Cd2HfSnO6 [R3, #146] was studied in DFT-PBE, where its bulk modulus B equals 160 GPa.
WN [P63mc] was studied in DFT-PBE, where its cell length a equals 2.918 Å, its c-axis lattice parameter equals 6.457 Å, its ρ_calc equals 13.80 g/cm³ and its mean nearest-neighbor separation equals 2.005 Å. When WN (hexagonal, P-6m2) is measured, the density is 15940 kg/m³.
Within optB86b-vdW, Y5Pb3 [P63/mcm, #193] (+3% (10-10) biaxial strain) is found to have a DOS within ~0.4 eV of EF of 0.701 states/eV per atom.
Within PBE+U, CsMnSe2O8 [C2, #5] is found to have a max. atomic spin moment ms of 3.940 Bohr magnetons.
Within MACE-MPA-0 (machine-learned potential), Pb3ZrTi2O9 [P4mm, #99] (+0.75% (001) biaxial strain) is found to have a strain energy of 0.642 meV per atom and a mean in-plane stress σ∥ (positive = tensile) of 0.892 GPa.
demicheleite-(Br) (BiSBr) [Pnma, #62] ([010] axis strained uniaxially by +0.75%) was studied in DFT (LDA), where its cell volume per atom equals 25.9 Å3/atom. In experiments on unstrained BiSBr (Pnma), the volume is 26.00 Å³/atom (diffraction).
Within SCAN, Li6PAs [P-6m2, #187] (+4.5% (10-10) biaxial strain) is found to have an effective mass of electrons of 0.32 mₑ.
La3Y3TaNbSe14 [P1, #1] was studied in DFT-PBEsol, where its heat of formation equals -1.48 eV atom⁻¹.